DFT results

## AgSn2As3 (Cc, monoclinic), arsenic-site carbon (site 1 of 3), 1 in 18
PBEsol results
calculated E_gap (HOMO-LUMO): 0.000 eV

## 2H-tungsten disulfide, freestanding sheet, 1 layer
HSE06@PBE results
EA: 3.54 eV
experiment: WS2 (R3m): electron affinity 3.62 eV (film, 1 layer, inverse photoemission with UPS)

## WTi2VC4, (11-20) film, about 8 Å thick, with Hf for the outermost Ti
PBEsol results
electronic DOS in a window of about ±0.2 eV centered on the Fermi energy: 0.372 states/eV per atom

## InGeI3 (Cmcm, orthorhombic), (110) surface plane, 12.4 Å film
HSE06 results
remark: doubtful: the cells may differ in a second way, such as a distortion that only some of them made, so their differences needn't come from the stated change
γ_surf: 0.09 J/m²

## MoSCl3 (P-1, triclinic)
DD-r2SCANH results
calculated maximum gap around the Fermi energy: 2.918 eV
calculated E_gap (HOMO-LUMO): 2.918 eV
maximum local spin moment: 0.908 μB

## Sn4SiGe3 (Pm, monoclinic), neutral tin vacancy (site 8 of 8), 32-atom cell, from the pure elements
SevenNet-0+D3(BJ) (machine-learned potential) results
remark: doubtful: a label or description may not fit the structure that was computed
formation energy: 0.00 eV

## Hf3Ge2 (P4/mbm, tetragonal), (101) surface plane, 9.7 Å film
MS1 results
electronic DOS in a window of about ±0.2 eV centered on the Fermi energy: 0.804 states/eV per atom

## MgV2O4 (I41/amd, tetragonal), vanadium-site aluminum, 1 in 8
HISS results
net spin magnetization integrated over the cell: 2 μB
maximum local spin moment: 1.659 μB

## MgPb2S2Se (P-3m1, trigonal), (11-20) surface plane, 8.1 Å film
LDA results
remark: doubtful: it includes the strain energy of another functional's geometry
γ_surf: 0.52 J/m²

## MnFe3Co (Cm)
MACE-MPA-0 (machine-learned potential) results
enthalpy of formation: 0.04 eV/atom

## PdAuSn (I4mm), (110) surface, 10.0 Å film
r²SCAN results
average nearest-neighbor distance: 2.771 Å
vertical distance between the film's topmost and bottommost nuclei: 7.866 Å
minimum atomic pair distance r_min: 2.696 Å

## Mn2O3 (manganese(III) oxide) (Ia-3, cubic), neutral manganese vacancy (site 1 of 2), 40-atom cell, O-rich
HSE06 results
remark: doubtful: it includes the strain energy of another functional's geometry
formation energy: -0.82 eV

## Zr5Si4 (P63/mcm, hexagonal), neutral silicon vacancy (8-fold site), 36-atom cell
r²SCAN results
electronic DOS in a window of about ±0.4 eV centered on the Fermi energy: 0.511 states/eV per atom

## Sr2MnO3Cl (P4/nmm, tetragonal), (100) surface plane, 9.6 Å film
HSE06 results
remark: doubtful
EA: 3.22 eV

## Sn5Ge7 (P3, trigonal), germanium-site arsenic (next to 4 Sn), 1 in 21
r2SCAN+rVV10 results
substitutional energy: 0.01 eV

## PtNi2CuAl4 (P4mm, tetragonal), aluminum-site cadmium (next to 6 Al and 8 Ni), 1 in 16
r²SCAN results
unit cell dimension a: 2.977 Å
c lattice constant: 11.64 Å
average bond length at the dopant site (14 nearest neighbors): 2.752 Å
atomic volume change ΔΩ/Ω_0: 1.566 %

## Mn4Ni5PdCu2 (I4mm, tetragonal)
PBEsol results
electronic DOS in a window of about ±0.4 eV centered on the Fermi energy: 0.670 states/eV per atom
electron spin polarization in an energy window around E_F: -0.25 %
maximum local spin moment: 3.374 μB
E_mix (ref. Mn2Pd3Cu and Mn2Ni3Cu, both P4/mmm): 21.48 meV atom⁻¹

## HfZr2Se3Te3, tellurium-site bromine (site 3 of 3) in a sheet, 1 in 9
HSE06 results
work function: 4.79 eV

## Zr2TaRh (P4/mmm), (110) surface, 7.0 Å film
PBEsol results
γ_surf: 2.16 J/m²

## In4Ga4SeTe7 (Pm, monoclinic), gallium-site germanium (site 2 of 4), 1 in 8
r2SCAN+D3(BJ) results
unit cell dimension a: 7.213 Å
b-axis lattice constant: 4.163 Å
c lattice constant: 17.37 Å
average bond length at the dopant site (4 nearest neighbors): 2.748 Å
atomic volume change ΔΩ/Ω_0: 0.491 %

## Mn2Fe3Pd3Ni2 (P4mm, tetragonal), (110) surface plane, 7.6 Å film
HSE06 results
remark: not the ground state
total magnetic moment per atom: 2.08 μB/atom

## KSnH (Ama2, orthorhombic), (100) surface plane, 14.0 Å film
HSE06 results
vertical distance between the film's topmost and bottommost nuclei: 11.69 Å
minimum atomic pair distance r_min: 1.800 Å

## AlB2P2As (I-4m2, tetragonal)
PBEsol results
remark: without LO-TO splitting
top zone-centre optical mode: 693 cm^-1

## Ga4GeSb2Te (I-42m, tetragonal), antimony-site bismuth, 1 in 10
HSE06 results
substitutional energy: 0.49 eV

## Au12CuIn3 (P4/mmm, tetragonal), neutral indium vacancy (site 2 of 2), 32-atom cell
r2SCAN+rVV10 results
electronic DOS in a window of about ±0.4 eV centered on the Fermi energy: 0.290 states/eV per atom

## RuIr2Cu2Al4 (I-4m2, tetragonal)
HSE06 results
calculated band-gap energy: 0.00 eV

## Cu2HgSiS4 (Pmn21), Cr substituting for Hg, 1 in 4
HSE06 results
remark: doubtful
calculated maximum gap around the Fermi energy: 1.537 eV

## Ti3Ru2Sn3 (P-62m), neutral Sn-on-Ru antisite, 24-atom cell
HSE06 results
electronic DOS in a window of about ±0.4 eV centered on the Fermi energy: 0.449 states/eV per atom

## Sc9HfAl2 (P4/mmm), neutral Al interstitial, 24-atom cell, from the pure elements
PET-OMat-S (machine-learned potential) results
formation energy: 1.75 eV

## YCo2Ga2 (Cmme), Ti substituting for Y, 1 in 6
PBEsol results
electronic DOS in a window of about ±0.4 eV centered on the Fermi energy: 0.750 states/eV per atom

## In5GaP2As4 (P3m1, trigonal), neutral arsenic-on-phosphorus antisite (next to 3 Ga and 1 In), 48-atom cell
LC-ωPBE results
calculated maximum gap around the Fermi energy: 4.769 eV
calculated E_gap (HOMO-LUMO): 4.769 eV

## AlGeO3 (P-31m), (10-10) surface, 8.4 Å film
HSE06 results
EA: 2.92 eV